First-principles data

Formula	Space group	System	experiment	Theory	Remark	Result
tetragonal YAu₂Be₂	I4/mmm	spin-paired calculation	-	PBE	-	density 9.88 g/cm³; cohesive energy 4.00 eV/atom; states at Fermi level 0.59 per eV per atom
tetragonal RbFeZnP₂	I-4m2	-	-	r2SCAN	-	magnetic moment 0.0 μB per atom
CaCoF4	P2/c	-	-	PBE+U	-	magnetic moment 0.0 μB per atom
orthorhombic LiLaB₂O₅	C222₁	-	-	r2SCAN	-	magnetic moment 0.0 μB per atom
orthorhombic In₂SiH₂Te₂	Imm2	-	-	r2SCAN	-	magnetic moment 0.0 μB per atom
double perovskite BaYMn₂O₆	C2/m	-	-	r2SCAN	-	magnetic moment 0.7 μB per atom
orthorhombic VF₄	Pmna	-	VF4 (P21/c): volume 12.83 Å³/atom (diffraction)	r²SCAN+U+rVV10	-	volume 12 Å³ per atom
tetragonal ThFeC	P4₂/mmc	-	-	r2SCAN	-	density 9.52 g/cm³; states at Fermi level 0.61 per eV per atom
ScNi	Pnma	-	-	PBE	-	magnetic moment 0.0 μB per atom
tetragonal Na₂WS₄	P-42₁c	-	-	PBE	-	volume 29 Å³ per atom
cinnabar-type HgSe	-	-	HgSe (F-43m): band gap 0.0 eV (zero-gap material)	HSE06	-	calculated band gap 1.8 eV
tetragonal LiGaH₄	I4₁/amd	-	-	HSE06	-	calculated least direct gap 5.55 eV
Na2CuSb	Cmcm	-	-	HSE06	-	volume 25 Å³ per atom
tetragonal Pu₂RuCd	P4/mmm	-	-	PBE	-	formation energy -0.1 eV per atom
cubic TaRuSb	F-43m	-	-	r²SCAN+rVV10	-	shear modulus 79 GPa; Young's modulus 209 GPa
tetragonal SrLaTi₂O₆	I-42m	-	-	r2SCAN	-	volume 12 Å³ per atom
NdAlO3	R-3c	-	density 7030 kg/m³, or 7.03 g/cm³	PBE	-	density 6.68 g/cm³; energy above competing phases -29 meV/atom
tetragonal Na₃W₄O₁₃	I4/mmm	-	-	r2SCAN	-	volume 12 Å³ per atom
rhombohedral Tl₂BrCl	R-3m	-	-	an optimally tuned hybrid (PBE-based, with a spin-orbit correction)	-	calculated excess of the least direct gap over the band gap, by the optimally tuned hybrid 0.00 eV
tetragonal Ba₂HfSe₄	I4/mmm	-	-	r²SCAN+rVV10	-	magnetic moment 0.0 μB per atom
triclinic (P₄S₄)(NH₃)₂	P1	-	-	HSE06	-	calculated band gap 3.2 eV
tetragonal Ni₉Sn	P4/mmm	-	-	r2SCAN	the magnetic order is undecided	magnetic moment 0.5 μB per atom
GdMg2Au3	P-3m1	-	-	r2SCAN	-	formation energy -0.7 eV per atom
orthorhombic BaCeF₆	Cmme	-	-	r²SCAN+U	-	volume 17 Å³ per atom